Computed values

C6Cl8O4 (P-1) by rVV10 (remark: without LO-TO splitting) → highest zone-center phonon 1720 cm⁻¹
GeSi₂Sn (Pmm2, #25), (001)-plane biaxial strain: +1.5% by GFN1-xTB (tight binding) (remark: without LO-TO splitting) → highest zone-center phonon 446 cm⁻¹
Cu₆Ta₇ (R3̄m, #166) by PET-MAD-S 1.6 (machine-learned potential) (remark: without LO-TO splitting) → highest zone-center phonon 298 cm⁻¹
Al₄RuTi₃ (P4/mmm, #123) by DFT-HSE06 (remark: without LO-TO splitting) → highest zone-center phonon 376 cm⁻¹
Au₂SrZn₂ (P4/nmm, #129) by MACE-MPA-0 (machine-learned potential) (remark: without LO-TO splitting) → highest zone-center phonon 165 cm⁻¹
Ag₅Au₃ (P4/mmm, #123) by PET-MAD-S 1.6 (machine-learned potential) (remark: without LO-TO splitting) → highest zone-center phonon 153 cm⁻¹
CO2 (P42/mnm), at 4 GPa by rVV10 (remark: without LO-TO splitting) → highest zone-center phonon 2315 cm⁻¹; vs experiment: CO2 (alpha-CO2 (cubic), Pa-3): highest zone-centre phonon = 2344 cm⁻¹ (film, 65 K, infrared transmission spectroscopy)
CdHg₂MgTe₄ (Pmm2, #25) by PET-OMAD-S (machine-learned potential) (remark: without LO-TO splitting) → highest zone-center phonon 241 cm⁻¹